DFT results

Within PBEsol on HSE06 bands+SOC, TlIrZrMg (F-43m, no. 216) is found to have a direction-averaged μ_e at 300 K of 40.92 cm² V⁻¹ s⁻¹ and a p-type carrier mobility at 300 K (orientational average) of 137.8 cm² V⁻¹ s⁻¹.
When GaP (F-43m) is measured, the electron mobility is 250 cm²/(V s) (300 K, handbook's upper value for pure samples) and the electron mobility is 200 cm²/(V s). When GaP (phase not stated) is measured, the hole mobility is 150 cm²/(V s) (298 K, intrinsic, nominal value). When GaP (zincblende, F-43m) is measured, the hole mobility is 150 cm²/(V s) (300 K). Within PBEsol on HSE06 bands+SOC, GaP (gallium(III) phosphide) (P4_2/mnm, no. 136) is found to have a direction-averaged μ_e at 300 K of 831.0 cm² V⁻¹ s⁻¹, an electron mobility in the ab plane at 300 K of 917.9 cm² V⁻¹ s⁻¹, a μ_e along c at 300 K of 657.4 cm² V⁻¹ s⁻¹, a p-type carrier mobility at 300 K (orientational average) of 179.3 cm² V⁻¹ s⁻¹ and a 300 K ab-plane hole mobility μ_h of 205.0 cm² V⁻¹ s⁻¹.
Within PBEsol on HSE06 bands+SOC, Ru2ZrSi (Fm-3m, no. 225) (-2% uniaxial strain along [001]) is found to have a direction-averaged μ_e at 300 K of 86.40 cm² V⁻¹ s⁻¹, a μ_n (∥ stress, 300 K) of 6.858 cm² V⁻¹ s⁻¹, a μ_n (⊥ stress, avg., 300 K) of 126.2 cm² V⁻¹ s⁻¹, a p-type carrier mobility at 300 K (orientational average) of 1446 cm² V⁻¹ s⁻¹, a hole mobility parallel to the applied stress at 300 K of 2433 cm² V⁻¹ s⁻¹ and a mean hole mobility transverse to the applied stress at 300 K of 953.1 cm² V⁻¹ s⁻¹.
In experiments on unstrained AlP (zincblende, F-43m), the electron mobility is 80 cm²/(V s) (300 K, high-purity). Within PBEsol on HSE06 bands+SOC, AlP (P42/mnm) (+1.5% biaxial strain in the (100) plane) is found to have a direction-averaged μ_e at 300 K of 315.9 cm² V⁻¹ s⁻¹, a mean μ_e in the strained plane at 300 K of 407.9 cm² V⁻¹ s⁻¹, a μ_e at 300 K (⊥ strained plane) of 131.8 cm² V⁻¹ s⁻¹, a p-type carrier mobility at 300 K (orientational average) of 112.3 cm² V⁻¹ s⁻¹, a mean mobility of holes parallel to the strained plane at 300 K of 91.42 cm² V⁻¹ s⁻¹ and a component of the hole mobility tensor normal to the strained plane at 300 K of 154.2 cm² V⁻¹ s⁻¹.
Within PBEsol on HSE06 bands+SOC, SnRhZrLi (F-43m, no. 216) is found to have a direction-averaged μ_e at 300 K of 12.51 cm² V⁻¹ s⁻¹, a mean μ_e in the strained plane at 300 K of 12.51 cm² V⁻¹ s⁻¹, a μ_e at 300 K (⊥ strained plane) of 12.51 cm² V⁻¹ s⁻¹, a p-type carrier mobility at 300 K (orientational average) of 26.89 cm² V⁻¹ s⁻¹, a mean mobility of holes parallel to the strained plane at 300 K of 26.89 cm² V⁻¹ s⁻¹ and a component of the hole mobility tensor normal to the strained plane at 300 K of 26.89 cm² V⁻¹ s⁻¹.
Within PBEsol on HSE06 bands+SOC, ScSbO4 (Cmmm) is found to have a direction-averaged μ_e at 300 K of 224.4 cm² V⁻¹ s⁻¹, a mean μ_e in the strained plane at 300 K of 263.9 cm² V⁻¹ s⁻¹ and a μ_e at 300 K (⊥ strained plane) of 145.6 cm² V⁻¹ s⁻¹.
SnHfS4 (P-3m1, no. 164) was studied in PBEsol on HSE06 bands+SOC, where its direction-averaged μ_e at 300 K equals 54.42 cm² V⁻¹ s⁻¹, its electron mobility in the ab plane at 300 K equals 63.95 cm² V⁻¹ s⁻¹, its μ_e along c at 300 K equals 35.37 cm² V⁻¹ s⁻¹, its mean μ_e in the strained plane at 300 K equals 63.95 cm² V⁻¹ s⁻¹, its μ_e at 300 K (⊥ strained plane) equals 35.37 cm² V⁻¹ s⁻¹ and its p-type carrier mobility at 300 K (orientational average) equals 19.00 cm² V⁻¹ s⁻¹.
BeKP (P-6m2, no. 187) was studied in PBEsol on HSE06 bands+SOC, where its direction-averaged μ_e at 300 K equals 75.03 cm² V⁻¹ s⁻¹, its electron mobility in the ab plane at 300 K equals 87.37 cm² V⁻¹ s⁻¹, its μ_e along c at 300 K equals 50.34 cm² V⁻¹ s⁻¹, its p-type carrier mobility at 300 K (orientational average) equals 32.28 cm² V⁻¹ s⁻¹, its 300 K ab-plane hole mobility μ_h equals 47.37 cm² V⁻¹ s⁻¹ and its μ_h along c at 300 K equals 2.102 cm² V⁻¹ s⁻¹.